DFT results

Compound; Symmetry; Functional; Remark; Result; expt.
copper manganese indium selenide CuMnInSe₃; Cm; HSE06; -; calculated band gap 1.32 eV; -
yttrium rhodium silicide YRh₃Si₂; Imma; r2SCAN; -; "elastic constant (C44) 117 GPa; elastic constant (C55) 88.4 GPa; elastic constant (C66) 82.2 GPa"; -
Cu2ZnMnS4; I-42m; HSE06; -; calculated gap of one spin 3.63 eV; -
lanthanum hafnium selenide La₂HfSe₅; Pnma; HSE06; -; "calculated least direct gap 1.42 eV; calculated band gap with spin-orbit coupling 1.31 eV; calculated least direct gap with spin-orbit coupling 1.31 eV"; -
Sr2TbRuO6; P21/c; r2SCAN; -; Curie Weiss temperature without 4f moments -195 K; -
copper zinc germanide Cu₈ZnGe₂; Immm; r2SCAN; -; "interband ε2 (0.5 eV) 104; interband ε2 (0.75 eV) 56; interband ε2 (1 eV) 46; interband ε2 (1.25 eV) 27; interband ε2 (1.5 eV) 15; interband ε2 (2 eV) 7.2"; -
KTe₂F₉; P-1; r²SCAN+rVV10; -; "electrons per atom (filled shells, F 2p) 5.6; band centre from the valence band top (filled shells, F 2p) -2.98 eV"; -
TaNb₈ intermetallic; I4/mmm; r2SCAN; -; "states at the Fermi level per eV per atom of its element (Ta 5d) 1.18; states at the Fermi level per eV per atom of its element (Nb 4d) 1.19"; -
ordered KTa₀.₅Nb₀.₅O₃; P4mm; r2SCAN; -; volume 12.8 Å³ per atom; -
yttrium monosilicide (YSi); Pnma; r2SCAN; -; bulk modulus 93 GPa; -
calcium indium antimonide Ca₁₁InSb₉; Iba2; r²SCAN+rVV10; -; calculated least direct gap with spin-orbit coupling 1.13 eV; -
C₇H₈O₃; P-1; r²SCAN+rVV10; -; "electron mass (at 24° from [1−11]) 7.5 m_e; electron mass (at 17° from [1−1−1]) 12 m_e; electron mass (at 20° from [11−1]) 36 m_e"; -
neptunium plutonium sulfide Np₂PuS₆; Immm; r²SCAN shifted to the HSE06 gap; -; "refractive index at 589 nm (along a) 3.37; refractive index at 589 nm (along b) 3.68; refractive index at 589 nm (along c) 3.58"; -
Pt2Mo-type VNi2; Immm; r2SCAN; -; mean interband ε2 from 800 to 2500 nm 35; -
TaCoNi₄ intermetallic; P6/mmm; r2SCAN; -; "magnetisation 0.21 T; spin polarisation at Fermi level -21 %"; -
lithium iron neptunium oxide Li₂Fe₂NpO₆; C2/m; r²SCAN+U; -; formation energy -2.32 eV per atom; -
niobium manganese zinc carbide Nb₂Mn₄Zn₃C₃; C2/c; r2SCAN; -; resistivity times mean free path along worst axis 78.9 ×10⁻¹⁶ Ω m²; -
barium silver antimonide BaAgSb; R3m; r²SCAN+rVV10; -; "electrons per atom (filled shells, Sb 5p) 4.6; band centre from the valence band top (filled shells, Sb 5p) -2.20 eV"; -
Ba₄PN; P2/m; r²SCAN+rVV10; -; "mean Bader charge (Ba) 1.00 e; mean Bader charge (P) -1.85 e; mean Bader charge (N) -1.86 e"; -
CaMg₂Ag₄Zn intermetallic; R-3m; r2SCAN; -; volume 19.9 Å³ per atom; -
Sr₄Pt₃Bi₈ intermetallic; P-4m2; r²SCAN+rVV10; -; "absorption of a small sphere in water (400 to 700 nm) 32 μm²/μm³; absorption of a small sphere in water (700 to 1350 nm) 5.4 μm²/μm³"; -
Li2Te2O5; P21/c; r²SCAN+rVV10; -; volume 13.5 Å³ per atom; volume = 13.79 Å³/atom (diffraction)
potassium silver plutonium oxide K₂AgPu₃O₁₂; R-3m; r²SCAN+U; -; net magnetic moment 0.06 μB per atom; -
Sr₂NiSn₂ intermetallic; C2/m; r2SCAN; -; "interband ε2 (0.5 eV) 26; interband ε2 (0.75 eV) 17; interband ε2 (1 eV) 17; interband ε2 (1.25 eV) 14; interband ε2 (1.5 eV) 14; interband ε2 (2 eV) 14"; -
BaPdSn intermetallic; P2₁/c; r2SCAN; -; "plasma frequency 1.97 eV; rms Fermi velocity 4.45 ×10⁵ m/s; resistivity times mean free path 59.1 ×10⁻¹⁶ Ω m²; lowest plasma frequency 1.66 eV; highest plasma frequency 2.47 eV; resistivity times mean free path along best axis 41.0 ×10⁻¹⁶ Ω m²"; -
strontium yttrium zirconium oxide Sr₂YZrO₆; P2₁/c; r2SCAN; metallic, and in good metals electrons carry most of the heat; "bulk over shear modulus 2.17; longitudinal sound speed 6.37 km/s; transverse sound speed 3.40 km/s; mean sound speed 3.80 km/s; Debye temperature 461 K; minimum lattice thermal conductivity 1.2 W/(m K)"; -
lithium indium fluoride LiInF₄; Pbcn; r²SCAN shifted to the HSE06 gap; -; "refractive index at long wavelengths 1.48; electronic permittivity 2.20; refractive index at 589 nm 1.49; birefringence at long wavelengths 0.011; birefringence at 589 nm 0.011; Abbe number 81"; -
iridium zinc gallium boride Ir₅Zn₂GaB₂; P4/mbm; r2SCAN; -; mean interband ε2 from 800 to 2500 nm 25; -
cerium bismuth copper sulfide Ce₂BiCuS₅; Pnma; r2SCAN; -; formation energy -1.52 eV per atom; -
Sc₂SbSe; Pmmn; r2SCAN; -; "electrons per atom (filled shells, Se 4p) 4.8; band centre from the Fermi level (filled shells, Se 4p) -4.79 eV"; -
Cs₄AsF; C2/c; r²SCAN+rVV10; -; "electrons per atom (filled shells, F 2p) 5.9; band centre from the valence band top (filled shells, F 2p) -4.96 eV"; -
Mn₂FePd₈ intermetallic; C2/m; r2SCAN; -; "mean Bader basin volume (Mn) 11.0 Å³; mean Bader basin volume (Fe) 11.0 Å³; mean Bader basin volume (Pd) 16.1 Å³"; -